Simulation summary

GGA-PBE predicts that a substitutional antimony impurity at the silicon site (site 2 of 2) in 4H-carborundum (doped at 1 in 16, biaxially strained by +1.2% in the (0001) plane) has a computed maximum bandgap in the neighbourhood of the Fermi energy of 1.993 eV and a computed energy gap between occupied and unoccupied states of 0.000 eV. As measured, undoped SiC (4H, P63mc) has a band gap of 3.29 eV.

r²SCAN gives H2CdGeO4 [Pm] a computed maximum bandgap in the neighbourhood of the Fermi energy of 1.970 eV and a computed energy gap between occupied and unoccupied states of 1.970 eV.

PBEsol+D3(BJ) gives a neutral tellurium vacancy defect (site 2 of 2) in Be3CdS2Te2 [R3m] (supercell of 32 atoms) a computed maximum bandgap in the neighbourhood of the Fermi energy of 0.292 eV and a computed energy gap between occupied and unoccupied states of 0.292 eV.

GGA-PBE predicts that Sn4Ge2SeTe5 [P3m1] has a computed maximum bandgap in the neighbourhood of the Fermi energy of 0.355 eV and a computed energy gap between occupied and unoccupied states of 0.355 eV.

r²SCAN gives a neutral germanium self-interstitial in Mg4GeSiO8 [P3m1] (supercell of 28 atoms) a computed maximum bandgap in the neighbourhood of the Fermi energy of 1.795 eV and a computed energy gap between occupied and unoccupied states of 1.795 eV.

HSE gives YSc2N3 [C2/m] a computed maximum bandgap in the neighbourhood of the Fermi energy of 1.010 eV and a computed energy gap between occupied and unoccupied states of 1.010 eV.

LDA predicts that W3MoO12 [P4] has a computed maximum bandgap in the neighbourhood of the Fermi energy of 0.639 eV and a computed energy gap between occupied and unoccupied states of 0.639 eV.

B3LYP predicts that a neutral oxygen vacancy defect in AuCuO [Cmme] (supercell of 24 atoms) has a computed maximum bandgap in the neighbourhood of the Fermi energy of 2.068 eV and a computed energy gap between occupied and unoccupied states of 2.068 eV.

PW91 gives Mg2ZnO3 [Immm] a computed maximum bandgap in the neighbourhood of the Fermi energy of 2.786 eV and a computed energy gap between occupied and unoccupied states of 2.786 eV.

WC gives a neutral oxygen self-interstitial in scandium orthoniobate (ScNbO4) [P21] (supercell of 24 atoms) a computed maximum bandgap in the neighbourhood of the Fermi energy of 2.513 eV and a computed energy gap between occupied and unoccupied states of 2.513 eV. In the lab, undoped ScNbO4 (monoclinic wolframite-type, P2/c) shows a band gap of 4.8 eV (powder, UV-vis diffuse reflectance).

GGA-PBEsol gives a substitutional bismuth impurity at the tin site (site 1 of 2) in CdZnSn2O6 [R3] (substitution level 1/8) (remark: doubtful) a computed maximum bandgap in the neighbourhood of the Fermi energy of 0.611 eV.

rev-vdW-DF2 gives Ga2AlAs3 [P3m1] a computed maximum bandgap in the neighbourhood of the Fermi energy of 0.320 eV and a computed energy gap between occupied and unoccupied states of 0.320 eV.

PBE+D3(BJ)-ATM+SOC predicts that InGa3SeS3 [P3m1] has a computed maximum bandgap in the neighbourhood of the Fermi energy of 1.104 eV and a computed energy gap between occupied and unoccupied states of 1.104 eV.

PBEsol0 gives a neutral indium antisite on the scandium site (site 2 of 3) in Sc5InN6 [P2/m] (supercell of 24 atoms) a computed maximum bandgap in the neighbourhood of the Fermi energy of 2.751 eV and a computed energy gap between occupied and unoccupied states of 2.751 eV.

PBE0@PBE predicts that aluminum chloride oxide (AlOCl) [Pmmn] has a computed maximum bandgap in the neighbourhood of the Fermi energy of 8.202 eV and a computed energy gap between occupied and unoccupied states of 8.202 eV.

HSE06@PBE gives ZnTlGaO4 [R3m] a computed maximum bandgap in the neighbourhood of the Fermi energy of 2.015 eV and a computed energy gap between occupied and unoccupied states of 2.015 eV.

LDA gives Br substituting for Se (9-fold site) in NaLiCu2Se2 [P4mm] (25% Br) a computed maximum bandgap in the neighbourhood of the Fermi energy of 0.435 eV and a computed energy gap between occupied and unoccupied states of 0.000 eV.

HSE predicts that AlVC2 [P63mc] has a computed maximum bandgap in the neighbourhood of the Fermi energy of 1.126 eV and a computed energy gap between occupied and unoccupied states of 1.126 eV.

TASK gives cadmium diarsenide (CdAs2) [I4122] a computed maximum bandgap in the neighbourhood of the Fermi energy of 1.028 eV and a computed energy gap between occupied and unoccupied states of 1.028 eV. In experiments on CdAs2 (I4122), the band gap is 1.0 eV (tetragonal).

HSEsol predicts that Cl substituting for Te (site 1 of 4) in WMoTe4 [P-3m1] (1 in 24) has a computed maximum bandgap in the neighbourhood of the Fermi energy of 0.369 eV, a computed energy gap between occupied and unoccupied states of 0.000 eV, a total spin moment m_s of the cell of 1 μB and a largest atomic spin magnetic moment of 0.288 μB.

PBE0 gives a neutral oxygen vacancy defect (site 2 of 4) in Hf4Ti2SiGeO16 [P-4m2] (supercell of 24 atoms) a computed maximum bandgap in the neighbourhood of the Fermi energy of 3.427 eV and a computed energy gap between occupied and unoccupied states of 2.870 eV.

GGA-PBEsol predicts that InAlPAs [P3m1] ((0001) biaxial strain ε_∥ = +1%, ordered-cell indexing) has a computed maximum bandgap in the neighbourhood of the Fermi energy of 1.120 eV and a computed energy gap between occupied and unoccupied states of 1.120 eV.

HSE predicts that a substitutional carbon impurity at the nitrogen site (site 1 of 4) in Ga3AlN4 [Pm] (12.5% C-doped) has a computed maximum bandgap in the neighbourhood of the Fermi energy of 2.416 eV, a computed energy gap between occupied and unoccupied states of 0.000 eV, a total spin moment m_s of the cell of 0.997 μB and a largest atomic spin magnetic moment of 0.312 μB. In the lab, Ga3AlN4 (alloy, P63mc) shows a band gap of 3.95 eV (film, 106 nm, 300 K, spectroscopic ellipsometry).

PBE0@PBE predicts that Mg2CdZnO4 [Pm] has a computed maximum bandgap in the neighbourhood of the Fermi energy of 3.390 eV and a computed energy gap between occupied and unoccupied states of 3.390 eV.

HSE06@PBE gives a neutral tellurium vacancy defect (5-fold site) in Cs2Te3 [Cc] (supercell of 30 atoms) a computed maximum bandgap in the neighbourhood of the Fermi energy of 1.010 eV and a computed energy gap between occupied and unoccupied states of 1.010 eV.

PBE+D3(BJ) gives a substitutional potassium impurity at the rubidium site in rubidium hexafluorostannate(IV) (Rb2SnF6) [P-3m1] (substitution level 1/6) a computed maximum bandgap in the neighbourhood of the Fermi energy of 5.569 eV and a computed energy gap between occupied and unoccupied states of 5.569 eV.

HSE06@PBE gives α-quartz silicon(IV) oxide [P3121] a computed maximum bandgap in the neighbourhood of the Fermi energy of 7.540 eV and a computed energy gap between occupied and unoccupied states of 7.540 eV. Experimentally, SiO2 (P3121) has a band gap of 9.0 eV (quartz, approximate).

PBE0 predicts that GaAlN2 [R-3m] has a computed maximum bandgap in the neighbourhood of the Fermi energy of 4.186 eV and a computed energy gap between occupied and unoccupied states of 4.186 eV.

GGA-PBE gives neutral copper in an interstitial position in InGa2N3 [Cm] (supercell of 24 atoms) a computed maximum bandgap in the neighbourhood of the Fermi energy of 0.280 eV and a computed energy gap between occupied and unoccupied states of 0.000 eV.

GGA-PBEsol predicts that Na2GaAlO4 [Pc] has a computed maximum bandgap in the neighbourhood of the Fermi energy of 3.257 eV and a computed energy gap between occupied and unoccupied states of 3.257 eV.

LDA gives CuPt-ordered Ga2PAs [R3m] a computed maximum bandgap in the neighbourhood of the Fermi energy of 0.781 eV and a computed energy gap between occupied and unoccupied states of 0.781 eV. When Ga2PAs (alloy, F-43m) is measured, the band gap is 2.0 eV (300 K).

HSE06@PBE gives neutral oxygen in an interstitial position in Na6SbBi [P-6m2] (supercell of 24 atoms) a computed maximum bandgap in the neighbourhood of the Fermi energy of 0.589 eV and a computed energy gap between occupied and unoccupied states of 0.589 eV.